When orthorhombic Cs2P3 (space group Fmmm) is calculated with r2SCAN+rVV10, the E_f is -0.62 eV per atom.

We ran PBEsol on SrRhAl4Si2 (space group P4/mmm) and found that its ρ(300 K) is 24.2 μΩ-cm.

We ran r2SCAN on trigonal AlNi2 (space group P-3m1) and found that its density ρ is 7.05 g/cm^3, its energy above the convex hull of competing phases is 149 meV atom⁻¹, its atomization energy per atom is 4.66 eV per atom and its electronic density of states at the Fermi level N(EF) is 0.54 per eV per atom.

We ran r2SCAN on ZnCl2 (space group I-42d) and found that its net spin moment is 0.00 μB per atom.

When Hf3InC2 (space group P63/mmc) is calculated with r2SCAN+rVV10, from the Fermi surface, the mean plasma energy ħω_p is 3.64 eV.

When orthorhombic ScOCl (space group Pmmn) is calculated with an independent-particle absorption spectrum (r2SCAN+rVV10, shifted to HSE06's gap), the birefringence Δn at 589 nm is 0.109, the 589 nm refractive index is 1.88 and the theoretical energy of the absorption threshold above the fundamental gap is 0.08 eV.

When monoclinic V2SrO6 (space group C2/m) is calculated with PBEsol, the density ρ is 3.23 g/cm^3.

When hexagonal Zn3Sc (space group P6_3/mmc) is calculated with r2SCAN+rVV10, the maximum plasma frequency over all directions is 5.15 eV and the plasma frequency anisotropy (ωp,max − ωp,min) is 0.57 eV.

When triclinic Ca8Si19O40F12 (space group P1) (pH: 7) is calculated with a Pourbaix diagram (r2SCAN, with tabulated energies of ions and oxides), the thermodynamic driving force for aqueous decomposition at pH 7 and a potential of 1.23 V is 0.13 eV per atom, the fraction of atoms, not counting oxygen and hydrogen, that pass into solution or the gas phase at pH 7 and a potential of 1.23 V is 100 % and the volume of O-bearing solid corrosion products normalized to the volume of material consumed (pH 7, 1.23 V) is 0.0.

When tetragonal YB6 (space group P4/mmm) is calculated with r2SCAN, the E_f is -0.46 eV per atom.

When hexagonal WTaCa2N4 (space group P-6m2) is calculated with r2SCAN, the E_f is -1.23 eV per atom.

We ran r2SCAN on trigonal Re2Bi2Cs2O11 (space group P3) and found that its E_f is -1.75 eV per atom.

Experiment gives PtFe (P4/mmm) a formation enthalpy of -45.9 kJ/mol (give or take 0.02). We ran r2SCAN on fct PtFe and found that its E_f is -0.34 eV per atom.

When rhombohedral RbBO2 (space group R-3c) is calculated with DD-r2SCANH with spin-orbit coupling, the theoretical band gap Eg is 8.32 eV.

We ran HSE06 on rhombohedral TlRbO2 (space group R-3m) and found that its high-frequency dielectric constant is 4.30, its lowest optical phonon frequency at Γ is 69 cm⁻¹ and its max. Gamma-point phonon frequency (incl. LO/TO splitting) is 449 cm⁻¹.

We ran r2SCAN on scheelite-type YAsO4 and found that its hole effective mass in the heaviest direction is 8.19 mₑ, its energy separation between the highest and second-highest valence bands at the VBM k-point is 0.00 eV, its closest approach in energy of the next band to the lowest conduction band in the vicinity of the CBM is 1.29 eV and its closest approach in energy of the top valence band to the next lower band around the VBM is 0.00 eV.